{"compound": "Mg2ZnO3", "space_group": "P-3m1", "system": "biaxial ε∥ = +1%, (11-20) plane", "method": "PBEsol", "lowest zone-center optical phonon frequency (negative if imaginary) [cm-1]": 130.6, "orientationally averaged electronic relative permittivity εr,∞": 3.748}
{"compound": "PbVO3", "space_group": "P4mm", "method": "SCAN", "largest on-site spin moment [μB]": 0.987}
{"compound": "TiNiGeSi", "space_group": "Pm", "system": "+1.6% biaxial strain in the (001) plane", "method": "r2SCAN", "density of states N(E) averaged over approximately EF ± 0.2 eV [states/eV per atom]": 0.567}
{"compound": "CsCl-type RuGa", "measured": "formation enthalpy = -70.8 kJ/mol (powder, high-temperature direct synthesis calorimetry)", "method": "PET-OMat-S (machine-learned potential)", "formation energy from the elements [eV per atom]": -0.25}
{"compound": "GeS (germanium monosulfide)", "system": "nanosheet", "method": "HSE06@PBE", "electron affinity [eV]": 2.91}
{"compound": "WReSe4", "space_group": "P-6m2", "method": "LDA (VWN)", "density of states N(E) averaged over approximately EF ± 0.2 eV [states/eV per atom]": 0.557}
{"compound": "Sn2OF2", "space_group": "C2/m", "measured": "a = 9.296, b = 8.076, c = 5.074 Å (diffraction structure determination, on the paper's own axes), density = 5.11 g/cm³ (single crystal, measured density)", "method": "rev-vdW-DF2", "lattice constant a [Å]": 9.211, "cell parameter along the b axis [Å]": 7.905, "unit-cell parameter c [Å]": 5.179, "density ρ [g/cc]": 5.184, "mean NN distance [Å]": 2.136, "β angle of the conventional unit cell [degrees]": 98.06}
{"compound": "NbTi3O8", "space_group": "C2/m", "system": "-2.4% uniaxial strain parallel to [100]", "method": "PBE", "cell volume per atom [Å³ per atom]": 11.0}
{"compound": "In4TeSe2S", "space_group": "Fmm2", "system": "biaxial ε∥ = -2%, (001) plane", "method": "PBEsol", "cell volume per atom [Å³ per atom]": 26.4}
{"compound": "cubic lead titanate", "system": "relaxed from Pm-3m", "method": "PBE0", "calculated VBM–CBM gap [eV]": 3.44}
{"compound": "GaSc3N4", "space_group": "P4/mmm", "method": "PET-OMat-S (machine-learned potential)", "bulk modulus B [GPa]": 190}
{"compound": "SnMoS4", "space_group": "P-6m2", "method": "PBE+D3(BJ)", "remark": "without LO-TO splitting", "highest Γ-point phonon frequency [cm-1]": 426}
{"compound": "WVSeTe3", "space_group": "P3m1", "system": "in the WMoSeTe3 lattice", "method": "rSCAN", "net spin moment [μ_B/atom]": 0.17}
{"compound": "SnSi4Ge5", "space_group": "I-4", "system": "+0.5% uniaxial strain parallel to [001]", "method": "PBEsol", "mh* (harmonic average over directions) [m_0]": 0.124, "E_strain [meV per atom]": 0.159, "uniaxial normal stress (compression negative) [GPa]": 0.488}
{"compound": "Ga3As2Sb", "space_group": "Imm2", "system": "(100)-plane biaxial strain: -3%, cell clamped out of plane", "method": "HSE06@PBE", "calculated VBM–CBM gap [eV]": 1.17}
{"compound": "Ta2Nb2CN3", "space_group": "I4/mmm", "system": "biaxial ε∥ = +1.5%, (001) plane", "method": "r2SCAN", "out-of-plane strain normal to (001) [%]": -0.633}
{"compound": "In2GaAlAs4", "space_group": "R3m", "method": "PBEsol", "lattice constant a [Å]": 4.162, "unit-cell parameter c [Å]": 40.78, "density ρ [g/cc]": 5.098, "mean NN distance [Å]": 2.513}
{"compound": "HfVNb2N4", "space_group": "P2/m", "system": "in the HfTaNb2N4 lattice", "method": "PBE", "net spin moment [μ_B/atom]": 0.14}
{"compound": "Sn4S5Se3", "space_group": "Cm", "measured": "SnS1.25Se0.75 (alloy, P-3m1): optical gap = 1.71 eV (300 K, piezoreflectance)", "method": "HSEsol", "calculated minimum direct band gap [eV]": 1.306}
{"compound": "CaSrTi2O6", "space_group": "Pmm2", "system": "biaxial ε∥ = -0.5%, (001) plane", "method": "rigid-ion Morse (force field)", "remark": "doubtful", "cell volume per atom [Å³ per atom]": 11.7}
{"compound": "NiCuAl3", "space_group": "P3m1", "method": "BLYP", "density of states N(E) averaged over approximately EF ± 0.2 eV [states/eV per atom]": 0.203}
{"compound": "PbHgS2", "space_group": "P3m1", "method": "HSE06@PBE", "calculated VBM–CBM gap [eV]": 1.40}
{"compound": "cubic perovskite cesium calcium fluoride", "space_group": "Pm-3m", "method": "WC", "calculated VBM–CBM gap [eV]": 7.14}
{"compound": "IrMoO5", "space_group": "Amm2", "method": "r2SCAN", "density of states N(E) averaged over approximately EF ± 0.2 eV [states/eV per atom]": 0.245}
{"compound": "FeSe (iron selenide)", "space_group": "Cmme", "method": "LDA", "density of states N(E) averaged over approximately EF ± 0.4 eV [states/eV per atom]": 0.687, "largest on-site spin moment [μB]": 1.262}
{"compound": "Zr2Rh4AlPb", "space_group": "R-3m", "method": "PBEsol", "density of states N(E) averaged over approximately EF ± 0.2 eV [states/eV per atom]": 0.626}
{"compound": "Li2TaNbO6", "space_group": "C2", "method": "PBEsol", "remark": "doubtful: it includes the strain energy of another functional's geometry", "formation energy from the elements [eV per atom]": -2.65}
{"compound": "MnZnS2", "space_group": "Cm", "system": "biaxial ε∥ = -0.5%, (001) plane", "method": "HSE06", "calculated VBM–CBM gap [eV]": 3.02}
{"compound": "WCo3GeSi3", "space_group": "R3", "method": "r2SCAN", "remark": "doubtful: it includes the strain energy of another functional's geometry", "formation energy from the elements [eV per atom]": -0.16}
{"compound": "SnGeSeTe", "space_group": "R3m", "system": "+2% uniaxial strain parallel to [0001]", "method": "LDA", "remark": "without LO-TO splitting", "highest Γ-point phonon frequency [cm-1]": 177}
{"compound": "Ta2NbSi6", "space_group": "C222", "method": "r2SCAN", "density ρ [g/cc]": 7.950, "mean NN distance [Å]": 2.568, "lattice constant a [Å]": 4.786, "cell parameter along the b axis [Å]": 8.290, "unit-cell parameter c [Å]": 6.563, "mean bond length between the Nb site and its 10 nearest neighbours [Å]": 2.699}
{"compound": "W2S3Te", "space_group": "Imm2", "system": "biaxial ε∥ = -0.8%, (010) plane", "method": "MACE-MPA-0+D3(BJ) (machine-learned potential)", "cell volume per atom [Å³ per atom]": 19.4}